Computed values

MnFe3S4 (P-42m)
functional: DFT-r2SCAN
ΔEf: -0.59 eV atom⁻¹

HgBi2 (P-3m1, no. 164)
functional: PBEsol+D3
average volume per atom: 29.8 Å^3/atom

Hg2MnPN4 (Fmm2, no. 42)
functional: HISS
average volume per atom: 12.6 Å^3/atom

C5H8O3S2 (P2_1/c, no. 14), P = 2 GPa
functional: HSE06+D3
longest C–neighbour distance in the first coordination sphere: 1.321 angstrom
(V − V0)/V0: -13.38 %

MnCr2SiSe6 (R3, no. 146), (0001) plane strained biaxially by -2%
functional: DFT-HSE06
net magnetization: 1.10 μB/atom

CuNiSn (P-62m, no. 189), same cell size and shape as PdNiSn
functional: TASK
mean density of states in a window of roughly ±0.2 eV centred on EF: 0.512 states/eV per atom

SiSb4Se7 (P-3m1, no. 164), same cell size and shape as SiBi4Se7
functional: DFT (LDA)
remark: doubtful: the gap is so narrow that the bands may be crossed or inverted
theoretical minimum direct energy gap: 0.155 eV

Y3ScO6 (R3, no. 146), +0.8% axial strain in the [0001] direction
functional: r2SCAN+D3(BJ)-ATM
remark: doubtful
electron band mass: 0.76 m₀

Ti5Co4Ag (P4/mmm, no. 123)
functional: DFT-r2SCAN
mean density of states in a window of roughly ±0.2 eV centred on EF: 0.623 states/eV per atom
spin polarization ratio near the Fermi energy: 55.00 %
highest spin moment of any atom: 1.240 μ_B

UNiGa (P-62m, no. 189)
functional: DFT-HSE06
remark: doubtful: it relaxed to a cell whose proportions differ from the given one's by over 8%
mean density of states in a window of roughly ±0.2 eV centred on EF: 0.307 states/eV per atom
spin polarization ratio near the Fermi energy: 14.61 %
highest spin moment of any atom: 1.939 μ_B

C10H18Br2N4S2Sn (P-1, no. 2), -2.4% axial strain in the [010] direction
functional: optB88-vdW
remark: doubtful: the cells may differ in a second way, such as a distortion that only some of them made, so their differences needn't come from the stated change
directionally averaged hole effective mass (harmonic mean): 4.479 m₀

Ba2Pd3O5 (Cmmm, no. 65)
functional: DFT-HSE06
remark: doubtful
theoretical band gap Eg: 0.91 eV

InGa2Sc3N6 (Amm2, no. 38), (001) plane strained biaxially by -1%
functional: DFT-r2SCAN
directionally averaged hole effective mass (harmonic mean): 0.265 m₀
strain energy per atom: 1.924 meV atom⁻¹
avg. in-plane stress (+ = tension): -2.246 GPa

Zr4N4AtI3 (P-1, no. 2)
functional: SOGGA
directionally averaged hole effective mass (harmonic mean): 0.356 m₀

Zr3ZnIn2 (P4/mmm)
functional: DFT-PBEsol
remark: without LO-TO splitting
top zone-centre optical mode: 197 1/cm

SiC (P-4m2, no. 115), (001) plane strained biaxially by +1%
functional: DFT-r2SCAN
average volume per atom: 10.7 Å^3/atom
expt.: unstrained SiC (24-layer polytype, R3m): volume 10.37 Å³/atom (diffraction)

CO2 (Cmce, no. 64), P = 0.5 GPa
functional: DD-PBE0
theoretical band gap Eg: 11.75 eV

NaAu3HfTe4 (P-43m, no. 215), (001) plane strained biaxially by +1.2%
functional: TPSS
theoretical minimum direct energy gap: 0.926 eV

In3AsSb2 (Cm, no. 8), +0.8% axial strain in the [010] direction
functional: SG4
mean density of states in a window of roughly ±0.2 eV centred on EF: 0.404 states/eV per atom

In2CaF4 (I4/mmm, no. 139)
functional: rev-vdW-DF2
average volume per atom: 17.4 Å^3/atom

Cd5ZnSSe5 (P3m1, no. 156), (0001) plane strained biaxially by -3%
functional: PBE0-1/3
theoretical band gap Eg: 2.69 eV

MgHg5S6 (C222, no. 21)
functional: PET-MAD-S 1.6 (machine-learned potential)
remark: without LO-TO splitting
top zone-centre optical mode: 337 1/cm

InAs (Pa-3, no. 205)
functional: DFT-r2SCAN
bulk modulus K: 56 GPa
expt.: InAs (cubic, F-43m): bulk modulus 58 GPa

Ag2CdSnTe4 (I-42m, no. 121), +2% strain along [001], no Poisson relaxation
functional: DFT-HSE06
threshold energy for strong absorption (10 per micrometer): 1.434 eV
reflectance at 589 nm: 28.00 %
refractive index at 589 nm: 2.898
Im(ñ) at 589 nm: 0.951
refractive index at 193 nm: 1.643
Im(ñ) at 193 nm: 1.953